Simulation summary

## rock-salt NaBr (space group Fm-3m)
r²SCAN+D4 results
bulk modulus B: 23 GPa
observed: bulk modulus = 19.9 GPa (NaCl structure, 298 K, adiabatic)

## filled skutterudite LaFe₄Sb₁₂
HSEsol results
V/N: 22.3 Å3/atom

## SrGa₂S₄ (strontium thiogallate) (space group No. 70)
optB88-vdW results
V/N: 23.7 Å3/atom

## SrIn2As2 (space group P63/mmc)
rev-vdW-DF2 results
shear modulus (isotropic average): 28.8 GPa
E (polycrystalline average): 71.6 GPa
polycrystalline Poisson's ratio ν: 0.241
C11: 86.6 GPa
C12: 25.2 GPa
C13: 26.6 GPa

## alpha-Sn (space group Fd-3m)
DFT (LDA) results
V/N: 33.9 Å3/atom
observed: volume = 34.19 Å³/atom (diffraction)

## CsVO₃ (caesium metavanadate) (space group No. 57), on the r2SCAN structure
r²SCAN0 results
computed electronic band gap: 5.75 eV
observed: optical gap = 3.37 eV (powder, indirect transition, Tauc plot)

## Zn₃P₂S₈ (space group No. 118)
hybrid DFT (HSE06) results
computed lowest direct bandgap: 3.56 eV
observed: band gap = 3.12 eV (optical)

## Ta₄AlC₃ (space group No. 194)
BEEF-vdW results
V/N: 12.8 Å3/atom
observed: volume = 12.64 Å³/atom (293 K, diffraction)

## GaN (gallium(III) nitride), on the r2SCAN structure
TASK results
computed electronic band gap: 2.99 eV
observed: band gap = 3.5 eV (bulk)

## claudetite (arsenic(III) oxide) (space group No. 14)
r²SCAN0 results
enthalpy of formation: -1.26 eV per atom
observed: formation enthalpy = -313 kcal/mol for As4O6 (monoclinic, 298 K)

## Ag2MoO4 (space group Fd-3m)
rVV10 results
remark: without LO-TO splitting
maximum zone-center phonon frequency (no LO-TO splitting): 812 cm^-1
observed: highest zone-centre phonon = 873 cm⁻¹ (powder, micro-Raman)

## USi2 (space group I41/amd)
rVV10 results
V/N: 18.4 Å3/atom
observed: volume = 18.14 Å³/atom (diffraction)

## orthorhombic potassium thioantimonate
r²SCANh results
enthalpy of formation: -1.09 eV per atom

## GaP (gallium(III) phosphide)
r²SCANh results
cell length a: 5.448 angstrom
observed: a = 5.45 Å (zincblende, table headed low temperature)

## siderite (ferrous carbonate) (space group No. 167)
revPBE+D3 results
remark: D3 may have made this false
shear modulus (isotropic average): 46.1 GPa
E (polycrystalline average): 122 GPa
polycrystalline Poisson's ratio ν: 0.322
C11: 221 GPa
C12: 103 GPa
C13: 73.8 GPa
observed: shear modulus = 51 GPa (siderite, isotropic polycrystalline average), Poisson's ratio = 0.32 (siderite, isotropic polycrystalline average), C11 = 229 GPa (by Brillouin spectroscopy), C12 = 112 GPa (by Brillouin spectroscopy), C13 = 75 GPa (by Brillouin spectroscopy); FeCO3 (siderite, R-3c): Young's modulus = 125 GPa (film, 298 K, average, polycrystalline corrosion scale grown on carbon steel, Vickers micro-indentation)

## half-Heusler MnIrSn
AM05 results
site-resolved spin magnetic moment of Mn: 3.36 μB